Within HSE06+D3(BJ), 1T-NbTe2 (P-3m1) (-0.5% uniaxial strain parallel to [1-100]) is found to have a calculated VBM–CBM gap of 0.00 eV. In experiments on unstrained NbTe2 (C2/m), the band gap is 0 eV (a metal, no gap).
Within evGW@r2SCAN, Be2Cd2Se3Te (Pm) is found to have a calculated VBM–CBM gap of 2.00 eV.
Within r²SCAN, Cd3ZnS4 (P-43m) (pressurized to 1.5 GPa) is found to have a calculated VBM–CBM gap of 1.79 eV.
Gd2S3-type Sc2O3 was studied in HISS, where its calculated VBM–CBM gap equals 4.79 eV. In experiments on Sc2O3 (Ia-3), the band gap is 6.0 eV (approximate).
Within optB86b-vdW+SOC, La2FeAlO6 (I4/m) (remark: not the ground state) is found to have a calculated VBM–CBM gap of 0.00 eV.
Within HISS+SOC, CaPbSO6 (P312) is found to have a calculated VBM–CBM gap of 4.47 eV.
AlTe (Fm-3m) (-0.75% uniaxial strain along [001]) was studied in HSE06, where its calculated VBM–CBM gap equals 0.00 eV.
Within HSE06, MgLaNi2Ga2 (C2/m) is found to have a calculated VBM–CBM gap of 0.00 eV.
Within evGW0@PBEsol, ZnO (P63/m) is found to have a calculated VBM–CBM gap of 2.97 eV. In experiments on ZnO (P63mc), the band gap is 3.25 eV.
Within HSE06, ScGaN2 (Amm2) (keeping the ScInN2 lattice) is found to have a calculated VBM–CBM gap of 1.13 eV.
Within GW (G0W0@HSE06), Li2SiS3 (Cmc21) (pressurized to 6 GPa) is found to have a calculated VBM–CBM gap of 5.12 eV.
Within HISS, HgIn4As4O (R3m) is found to have a calculated VBM–CBM gap of 0.17 eV.
Within HSE06, CaZnO2 (P4/mmm) (remark: doubtful) is found to have a calculated VBM–CBM gap of 0.92 eV.
Within r²SCAN, HfNbCSn (P63mc) is found to have a calculated VBM–CBM gap of 0.00 eV.
Within HSE06+D3, bismuthinite (Bi2S3) (Pnma) (+1.2% shear strain between [010] and [100]) (remark: doubtful: the k-points may have missed a band edge, or a crossing of bands) is found to have a calculated VBM–CBM gap of 2.12 eV. In experiments on unstrained Bi2S3 (orthorhombic, Pnma), the band gap is 1.3 eV.
Within SCAN0, tetragonal LaVO4 (+1% uniaxial strain parallel to [001]) is found to have a calculated VBM–CBM gap of 5.53 eV. Measurements on LaVO4 (P21/c) find an optical gap of 3.4 eV (roughly, from a Tauc plot that assumes an indirect gap, at room temperature, by diffuse reflectance, on a polycrystal).